Simulation summary

At the DFT (PBEsol) level, BiP in R3m, rhombohedral shows a lattice parameter a of 4.065 Å, a cell length c of 10.37 Å, a calculated density of 8.059 g/cm3, a mean nearest-neighbour (NN) spacing of 2.745 Å and a shortest nearest-neighbor distance of 2.745 Å. At the DFT (LDA) level, TiNbCo4 in F-43m shows a lattice parameter a of 6.537 Å. According to DFT (PBEsol), CrMoN2 in Pmm2, orthorhombic has a lattice parameter a of 2.708 Å, a length of lattice vector b of 2.768 Å and a cell length c of 4.762 Å. According to DFT (PBEsol), Ce at the La position in LaRh2B2C in I4/mmm, tetragonal (1-in-5 replacement) has a lattice parameter a of 3.839 Å, a cell length c of 10.25 Å, an average of the 4 shortest interatomic distances from the doping site of 2.633 Å and a per-atom volume change ΔV/V0 of -0.742 %. At the DFT (PBEsol) level, Ti2SiGe in Pmmm, orthorhombic shows a lattice parameter a of 3.624 Å, a length of lattice vector b of 3.769 Å and a cell length c of 4.350 Å. According to DFT (PBE), MgCd3S4 in Amm2, orthorhombic has a lattice parameter a of 4.157 Å, a length of lattice vector b of 8.305 Å and a cell length c of 11.73 Å. According to DFT (r2SCAN), Sb at the Sn position in zeta′-Au5Sn (1-in-4 replacement) has a lattice parameter a of 5.129 Å, a cell length c of 14.59 Å, an average of the 12 shortest interatomic distances from the doping site of 2.985 Å and a per-atom volume change ΔV/V0 of 0.301 %. At the DFT (PBE) level, YScInN3 in P3m1 shows a lattice parameter a of 3.355 Å and a cell length c of 8.042 Å. According to DFT (PBE), O substituting for N (site 2 of 2) in delta-MoN in P63mc (1 in 16) has a lattice parameter a of 5.737 Å, a cell length c of 5.684 Å, an average of the 6 shortest interatomic distances from the doping site of 2.245 Å and a per-atom volume change ΔV/V0 of 0.209 %. At the DFT (PBE) level, a (100) film of ZrTiSi2 (about 8 Å thick (on the ordered crystal's own axes)) shows a lattice parameter a of 5.184 Å, a length of lattice vector b of 6.772 Å, a mean nearest-neighbour (NN) spacing of 2.508 Å and a geometric thickness (center to center of the outermost atoms) of 5.758 Å. According to DFT (PBEsol), CsCl-type CoFe has a lattice parameter a of 2.798 Å. Experiment gives it a = 2.855 Å (CsCl type (B2)). According to DFT (PBE), HfZrZn2 in Cmm2, orthorhombic has a lattice parameter a of 4.351 Å, a length of lattice vector b of 4.355 Å, a cell length c of 7.878 Å, a calculated density of 8.908 g/cm3, a mean nearest-neighbour (NN) spacing of 2.818 Å and an average distance d_avg from Hf to the 12 nearest atoms of 3.065 Å. According to DFT (PBEsol), Sn substituting for As in marcasite-type RuAs2 in Pnnm (1 in 16) has a lattice parameter a of 5.497 Å, a length of lattice vector b of 6.191 Å, a cell length c of 2.975 Å, an average of the 4 shortest interatomic distances from the doping site of 2.610 Å and a per-atom volume change ΔV/V0 of 1.831 %. At the DFT (PBE) level, bütschliite K2CaC2O6 shows a lattice parameter a of 5.431 Å and a cell length c of 18.56 Å. Experiment gives it a = 5.387, c = 18.16 Å (diffraction). At the DFT (PBEsol) level, O at the N position (site 2 of 4) in Si2GeN4 in P21/m, monoclinic (1-in-16 replacement) shows a lattice parameter a of 7.861 Å, a length of lattice vector b of 2.958 Å, a cell length c of 7.823 Å, an average of the 3 shortest interatomic distances from the doping site of 1.889 Å and a per-atom volume change ΔV/V0 of 2.112 %. According to DFT (PBEsol), galena (PbS) in Fm-3m, cubic has a lattice parameter a of 5.897 Å. In experiments on PbS (Fm-3m), a = 5.94 Å (cubic).